Simulation summary

When Sn₂GeSi₅ (Pm, no. 6) ((100)-plane biaxial strain: +4.5%, cell clamped out of plane) is calculated with PBE, the calculated band gap Eg is 0.00 eV.
We ran HSE06 on tetragonal PbTiO3 (P4mm) and found that its calculated band gap Eg is 2.98 eV.
In the lab, TaYO4 (P2/c) shows a band gap of 5.1 eV (powder, absorption edge and luminescence excitation). We ran HSE06 on TaYO₄ (Cmmm, no. 65) and found that its calculated band gap Eg is 4.17 eV.
In experiments on GaP0.2As0.8 (alloy, F-43m), the band gap is 1.65 eV (300 K, direct, electroreflectance). We ran PBEsol on Ga5PAs4 (R3m) and found that its calculated band gap Eg is 0.62 eV.
When NaTlO2 (R-3m) is calculated with PBE, the calculated band gap Eg is 0.66 eV.
We ran PBEsol on Ti₆SeS₅ (P6̄m2, no. 187) ((0001)-plane biaxial strain: +1.5%, cell clamped out of plane) and found that its calculated band gap Eg is 0.00 eV.
We ran HSE06@PBE on BiGaO3 (I4/mcm) and found that its calculated band gap Eg is 2.55 eV.
Experiment gives SrHfO3 (cubic perovskite, Pm-3m) a band gap of 6.1 eV. When SrHfO3 (Cmcm) is calculated with r2SCAN, the calculated band gap Eg is 4.58 eV.